| crystal | space group | case | theory | remark | result | expt. |
|---|---|---|---|---|---|---|
| CrWO₄ | Cmmm, no. 65 | - | DFT (PBE) | - | maximum local spin moment 2.672 μ_B | - |
| HgMnS₂ | P4̄m2, no. 115 | - | DFT-LDA | not the ground state | maximum local spin moment 4.169 μ_B | - |
| Co₁₇Y₂C | C2/m, no. 12 | - | DFT (PBE) | - | maximum local spin moment 1.660 μ_B | - |
| Mn₂BiScO₆ | R3, no. 146 | under uniaxial strain of +3.6% in the [0001] direction, other dimensions fixed | PBE0 | - | maximum local spin moment 4.359 μ_B | - |
| Sn₃FeRbO₈ | Cm, no. 8 | - | PBE+U | - | maximum local spin moment 4.300 μ_B | - |
| double perovskite WNiBa₂O₆ | - | under +2.25% shear between [110] and [001] | DFT (PBEsol) | - | maximum local spin moment 1.591 μ_B; energy difference ΔE with respect to the unstrained lattice 1.764 meV atom⁻¹; σ_shear 1.947 GPa | unstrained WNiBa2O6 (perovskite, Fm-3m): ordered moment = 2.3 μB (for Ni, neutron diffraction) |
| VTl₂F₅ | Cmcm, no. 63 | - | PBE+U | - | maximum local spin moment 1.900 μ_B | - |
| InCr₂LiF₈ | I422, no. 97 | ferromagnetic | revPBE | - | maximum local spin moment 3.456 μ_B | - |
| NbFeO₃F₂ | Cmcm, no. 63 | - | PBE+U | - | maximum local spin moment 4.360 μ_B | - |
| Ni₃SrO₄ | R3̄c, no. 167 | - | PBE+U | - | maximum local spin moment 1.740 μ_B | - |
| TiBiAl2O6 | R3 | - | WC | - | maximum local spin moment 0.650 μ_B | - |
| Mn₄Bi₂O₁₁ | C2/m, no. 12 | - | PBE+U | - | maximum local spin moment 3.050 μ_B | - |
| ordered Ba₀.₅Sr₀.₅MnO₃ | P6̄m2, no. 187 | ferromagnetic | SCAN | - | maximum local spin moment 2.714 μ_B | - |
| ordered MnS₀.₅Se₀.₅ | P6̄m2, no. 187 | - | r2SCAN meta-GGA | doubtful: the result may owe much to the strain of another method's geometry | maximum local spin moment 4.116 μ_B | - |
| MnSe | Pmc2₁, no. 26 | [100] axis strained uniaxially by -3% | r2SCAN meta-GGA | - | maximum local spin moment 4.160 μ_B | - |
| Co₈TaTi₃ | R3m, no. 160 | - | DFT (PBEsol) | doubtful | maximum local spin moment 0.153 μ_B | - |
| VRb₂Te₃O₁₂ | R3̄m, no. 166 | - | r2SCAN meta-GGA | - | maximum local spin moment 0.900 μ_B | - |
| NiRb₃F₅ | P4/mbm, no. 127 | - | PBE+U | - | maximum local spin moment 1.780 μ_B | - |
| Cd6MnO8 | Fm-3m | - | PBE+U | - | maximum local spin moment 3.230 μ_B | - |
| VCr₂CoO₆ | C2, no. 5 | - | PBE+U | - | maximum local spin moment 2.940 μ_B | - |
| BiCrO3 | R32 | -2% uniaxial strain along [0001] | PBE+U | - | maximum local spin moment 2.945 μ_B | unstrained BiCrO3 (C2/c): ordered moment = 2.55 μB (for Cr, by neutron diffraction) |
| NiCu₄F₇ | F4̄3m, no. 216 | - | r2SCAN meta-GGA | - | maximum local spin moment 1.740 μ_B | - |
| Pt₂Co₃Fe | P3m1, no. 156 | - | DFT (PBEsol) | - | maximum local spin moment 2.821 μ_B | - |
| CrRb₂Si₃O₉ | P1, no. 1 | - | PBE+U | - | maximum local spin moment 2.120 μ_B | - |